Calculated properties

mBEEF gives Ti₈ZnC₄ (No. 87) a calculated band gap of 0.00 eV. HSE06+D3 predicts that N (P42/mnm) has a calculated band gap of 9.08 eV. Experiment gives N2 (Pa-3) an optical gap of 8.5 eV (film, 6 K, VUV absorption).